{"compound": "Nb₃Mn₈In", "space_group": "P3m1, trigonal", "method": "DFT (PBEsol)", "lattice constant a [Å]": 4.749, "lattice constant c [Å]": 7.856}
{"compound": "Sc₇Hf₂", "space_group": "P3̄1m, trigonal", "system": "Y substitutional on Sc (next to 2 Hf and 10 Sc), 14.3% Y", "method": "r2SCAN meta-GGA", "lattice constant a [Å]": 5.655, "lattice constant c [Å]": 8.102, "mean distance from the doped site to its 12 nearest neighbours [Å]": 3.315, "change in volume per atom [%]": 3.133}
{"compound": "NbNiSi₂", "space_group": "P4/nmm, tetragonal", "method": "DFT (PBEsol)", "lattice constant a [Å]": 3.548, "lattice constant c [Å]": 8.598, "density [g/cm³]": 6.375, "mean distance to the nearest neighbour [Å]": 2.438, "shortest distance between two atoms [Å]": 2.295}
{"compound": "Sr₆RhPt", "space_group": "P3̄1c, trigonal", "system": "Ag substitutional on Pt, 1 in 4", "method": "r2SCAN meta-GGA", "lattice constant a [Å]": 7.390, "lattice constant c [Å]": 14.31, "mean distance from the doped site to its 6 nearest neighbours [Å]": 3.186, "change in volume per atom [%]": 1.491}
{"compound": "Rb₂AgNbSe₄", "space_group": "Fddd, orthorhombic", "method": "DFT (PBEsol)", "lattice constant a [Å]": 5.997, "lattice constant b [Å]": 13.82, "lattice constant c [Å]": 24.10, "density [g/cm³]": 4.574, "mean distance to the nearest neighbour [Å]": 2.709, "shortest distance between two atoms [Å]": 2.416, "measured": "a = 6.085, b = 13.92, c = 24.33 Å (diffraction, on the paper's own axes)"}
{"compound": "SrIrCoSi₂", "space_group": "I4̄m2, tetragonal", "method": "r2SCAN meta-GGA", "lattice constant a [Å]": 4.031, "lattice constant c [Å]": 10.63, "density [g/cm³]": 7.597, "mean distance to the nearest neighbour [Å]": 2.511, "shortest distance between two atoms [Å]": 2.337}
{"compound": "Sc₄RhPt₂Pd", "space_group": "R3̄m, rhombohedral", "method": "r2SCAN meta-GGA", "lattice constant a [Å]": 4.620, "lattice constant c [Å]": 22.64}
{"compound": "ScCl₃", "space_group": "R3̄, rhombohedral", "method": "r²SCAN+D3(BJ)", "lattice constant a [Å]": 6.350, "lattice constant c [Å]": 17.55, "density [g/cm³]": 2.460, "mean distance to the nearest neighbour [Å]": 2.489, "mean distance from Sc to its 6 nearest neighbours [Å]": 2.489, "measured": "a = 6.39, c = 17.82 Å (DO5), density 2.39 g/cm³ (D0_5 type)"}
{"compound": "NbRu₂RhAl₂", "space_group": "P4mm, tetragonal", "system": "Co substitutional on Ru (14-fold site), 1 in 8", "method": "r2SCAN meta-GGA", "lattice constant a [Å]": 3.031, "lattice constant c [Å]": 9.164, "mean distance from the doped site to its 14 nearest neighbours [Å]": 2.810, "change in volume per atom [%]": -1.227}
{"compound": "Ru₄Ni₃", "space_group": "C2/m, monoclinic", "method": "r2SCAN meta-GGA", "lattice constant a [Å]": 8.575, "lattice constant b [Å]": 2.635, "lattice constant c [Å]": 7.648, "density [g/cm³]": 11.21, "mean distance to the nearest neighbour [Å]": 2.542, "β of the conventional cell [°]": 95.66}
{"compound": "Hf₂Mn₃Ga", "space_group": "P6₃/mmc, hexagonal", "method": "r2SCAN meta-GGA", "lattice constant a [Å]": 4.925, "lattice constant c [Å]": 8.183}
{"compound": "In₄GaAs₂Sb₃", "space_group": "Imm2, orthorhombic", "method": "r2SCAN meta-GGA", "lattice constant a [Å]": 4.452, "lattice constant b [Å]": 4.465, "lattice constant c [Å]": 31.41, "density [g/cm³]": 5.554, "mean distance to the nearest neighbour [Å]": 2.693, "shortest distance between two atoms [Å]": 2.572}
{"compound": "CaYPt₂", "space_group": "P4/mmm, tetragonal", "method": "r2SCAN meta-GGA", "lattice constant a [Å]": 3.469, "lattice constant c [Å]": 7.020, "density [g/cm³]": 10.21, "mean distance to the nearest neighbour [Å]": 2.983, "shortest distance between two atoms [Å]": 2.948}
{"compound": "HfPtSe₃Te", "space_group": "Pm, monoclinic", "method": "r²SCAN+D3(BJ)", "lattice constant a [Å]": 6.304, "lattice constant b [Å]": 3.779, "lattice constant c [Å]": 12.44, "density [g/cm³]": 8.272, "mean distance to the nearest neighbour [Å]": 2.582, "β of the conventional cell [°]": 90.71}
{"compound": "KFeF₃", "space_group": "Pm3̄m, cubic", "system": "Ba substitutional on K, 1 in 8", "method": "r2SCAN meta-GGA", "lattice constant a [Å]": 4.130, "mean distance from the doped site to its 12 nearest neighbours [Å]": 2.881}
{"compound": "KTmS₂", "space_group": "R3̄m, rhombohedral", "method": "DFT (PBEsol)", "lattice constant a [Å]": 3.975, "lattice constant c [Å]": 21.59, "density [g/cm³]": 4.590, "mean distance to the nearest neighbour [Å]": 2.819, "shortest distance between two atoms [Å]": 2.707, "measured": "a = 3.997, c = 21.84 Å (α-NaFeO2 type, X-ray diffraction)"}
{"compound": "CoPdNi₂", "space_group": "P6̄m2, hexagonal", "system": "Cu substitutional on Pd, 1 in 9", "method": "r2SCAN meta-GGA", "lattice constant a [Å]": 2.566, "lattice constant c [Å]": 8.251, "mean distance from the doped site to its 12 nearest neighbours [Å]": 2.586, "change in volume per atom [%]": -0.945}
{"compound": "VCu₂", "system": "slab cut parallel to the (101) plane, about 10 Å thick ({331} on the underlying cubic axes)", "method": "DFT (PBEsol)", "lattice constant a [Å]": 2.504, "lattice constant b [Å]": 11.60, "mean distance to the nearest neighbour [Å]": 2.447, "height between the outermost atoms [Å]": 8.830}
{"compound": "Rh₅Ni₄", "space_group": "I4/mmm, tetragonal", "method": "DFT (PBEsol)", "lattice constant a [Å]": 7.793, "lattice constant c [Å]": 3.634, "density [g/cm³]": 11.28, "mean distance to the nearest neighbour [Å]": 2.568, "shortest distance between two atoms [Å]": 2.567}
{"compound": "Rb₃AuI₂", "space_group": "I4/mmm, tetragonal", "method": "r2SCAN meta-GGA", "lattice constant a [Å]": 5.153, "lattice constant c [Å]": 21.78}
{"compound": "Mo₅RuAgAl", "space_group": "Pmm2, orthorhombic", "system": "Si substitutional on Al, 1 in 4", "method": "r2SCAN meta-GGA", "lattice constant a [Å]": 4.926, "lattice constant b [Å]": 4.968, "lattice constant c [Å]": 4.969, "mean distance from the doped site to its 12 nearest neighbours [Å]": 2.732, "change in volume per atom [%]": -0.416}
{"compound": "TiRh₂Si", "space_group": "I4/mmm, tetragonal", "method": "r2SCAN meta-GGA", "lattice constant a [Å]": 3.933, "lattice constant c [Å]": 7.029}
{"compound": "YPt3Ga3", "space_group": "R-3", "system": "Sr substituting for Y, 1 in 4", "method": "DFT (PBEsol)", "lattice constant a [Å]": 6.807, "lattice constant c [Å]": 18.29, "mean distance from the doped site to its 12 nearest neighbours [Å]": 3.055, "change in volume per atom [%]": 1.732}
{"compound": "SnGe₇SeTe₇", "space_group": "P1, triclinic", "method": "DFT (PBEsol)", "lattice constant a [Å]": 4.168, "lattice constant b [Å]": 7.389, "lattice constant c [Å]": 14.45}